1. Li3VO4 [Pmn21], at 3 GPa: PET-MAD-S 1.6 (machine-learned potential) volume per atom 10.1 A^3/atom [measured: Li3VO4 (Pmn21) at ambient pressure: volume 10.65 Å³/atom (diffraction)]